Simulation summary

Calculations on Si7C in Pm (at 7.5 GPa) with r²SCAN yield an a-axis length of 5.927 Å, a lattice parameter b of 3.539 Å, a lattice parameter c of 6.206 Å, a ρ_calc of 2.661 g/cm³, a mean NN distance of 2.097 Å and a distance from carbon to the closest atom in its first coordination shell of 1.908 Å.

With r²SCAN, we obtain for ordered ZnGe0.5Si0.5N2 in I-4, #82 an a-axis length of 4.500 Å, a lattice parameter c of 8.520 Å, a ρ_calc of 5.534 g/cm³ and a mean NN distance of 1.836 Å.

As measured, unstrained AgCN (R3m) has a = 5.99, c = 5.26 Å (295 K) and a density of 3950 kg/m³ (298 K). With HSE06+D3, we obtain for AgCN in R3m, #160 (biaxial ε∥ = -1%, (11-20) plane) an a-axis length of 6.290 Å, a lattice parameter c of 5.185 Å, a ρ_calc of 3.713 g/cm³, a mean NN distance of 1.438 Å, a distance from carbon to the closest atom in its first coordination shell of 1.157 Å and a longest C bond length in the first coordination shell of 1.157 Å.

As measured, C6Al2Cl10N2S4 (P-1) has a = 7.202, b = 7.229, c = 11.284 Å (293 K, X-ray diffraction, on the paper's own axes). Calculations on C6Al2Cl10N2S4 in P-1, #2 (-2% uniaxial strain parallel to [001]) with HSE06+D3 yield an a-axis length of 7.347 Å, a lattice parameter b of 7.285 Å, a lattice parameter c of 11.10 Å, a ρ_calc of 1.910 g/cm³, a mean NN distance of 1.757 Å and a distance from sulfur to the closest atom in its first coordination shell of 1.544 Å.

With r²SCAN+D3(BJ), we obtain for Sb8Se9 in R-3m, #166 (biaxial ε∥ = +2%, (0001) plane) an a-axis length of 4.139 Å, a lattice parameter c of 96.06 Å, a ρ_calc of 5.890 g/cm³, a mean NN distance of 2.854 Å, a distance from selenium to the closest atom in its first coordination shell of 2.807 Å and a longest Se bond length in the first coordination shell of 3.016 Å.

With r²SCAN, we obtain for SnIn2AgAu2 in R3m, #160 (biaxial ε∥ = -1.2%, (0001) plane) an a-axis length of 4.549 Å, a lattice parameter c of 22.95 Å, a ρ_calc of 10.29 g/cm³, a mean NN distance of 2.782 Å, a distance from tin to the closest atom in its first coordination shell of 2.783 Å and a longest Sn bond length in the first coordination shell of 3.347 Å.

With r²SCAN, we obtain for Ga3Y2 in Cmcm, #63 an a-axis length of 4.224 Å, a lattice parameter b of 25.39 Å, a lattice parameter c of 4.127 Å, a ρ_calc of 5.808 g/cm³ and a mean NN distance of 2.699 Å.

Calculations on CdPb3SSe3 in Imm2, #44 (+1% uniaxial strain parallel to [100]) with r²SCAN+rVV10 yield an a-axis length of 4.144 Å, a lattice parameter b of 8.500 Å, a lattice parameter c of 12.27 Å, a ρ_calc of 7.709 g/cm³, a mean NN distance of 2.773 Å and a distance from sulfur to the closest atom in its first coordination shell of 2.687 Å.